Calculated properties

* orthorhombic Mg1 O4 W1 [No. 63]: optPBE-vdW bulk elastic modulus 62 GPa [measured: Mg1 O4 W1 (wolframite, P2/c): bulk modulus = 160 GPa (powder, high-pressure x-ray diffraction)]
* YAu2Ge2 [I4/mmm]: PET-OMAD-S (machine-learned potential) formation enthalpy -0.51 eV/atom
* Hf2ZrAl3 [Cmmm]: DFT (PBEsol) electronic DOS in a window of about ±0.2 eV centered on the Fermi energy 0.743 states/eV per atom, modulus of rigidity (Hill average) 63.03 GPa, E_VRH 159.8 GPa, VRH Poisson's ratio 0.268, longitudinal sound velocity vl (polycrystalline) 5.001 km/s, S-wave velocity of the polycrystalline material 2.817 km/s
* MgSb2 [Immm]: MVS electronic DOS in a window of about ±0.2 eV centered on the Fermi energy 0.340 states/eV per atom
* tetragonal B2 Ir2 N1 Sr1 [No. 139], at 5 gigapascals: r2SCAN meta-GGA electronic DOS in a window of about ±0.2 eV centered on the Fermi energy 0.261 states/eV per atom
* Hf3ZrPd2 [P4mm]: mBEEF atomic volume 19.0 Å^3/atom
* trigonal Al2 In1 N3 [No. 156], +3% axial strain in the [0001] direction: r2SCAN meta-GGA length of lattice vector a 3.209 Å, c lattice constant 8.265 Å, crystallographic density Dx 4.749 g cm⁻³, average nearest-neighbor distance ⟨dNN⟩ 1.942 Å, shortest Al nearest-neighbour distance 1.883 Å, distance from Al to its farthest first-shell neighbor 1.961 Å
* TaV [P4/nmm], 4 + 4 superlattice: HSE06 hybrid DFT calculated band gap 0.00 eV
* tetragonal Al3 Ru2 [No. 139], applied [100]–[001] shear of +3.38%: HSE06 hybrid DFT lowest zone-center optical phonon frequency (negative if imaginary) 146.8 cm^-1
* GaSb [Fm-3m]: HISS (remark: doubtful: it includes the strain energy of another functional's geometry) energy relative to zinc blende 409.8 meV/atom
* monoclinic ordered Sr0.5Ca0.5I2 [No. 10], (100) in-plane biaxial strain of +1%: rVV10 calculated direct gap Eg,dir 3.226 eV
* monoclinic Al2 Cd1 In2 O8 Zn1 [No. 8]: HSE06 hybrid DFT calculated band gap 3.00 eV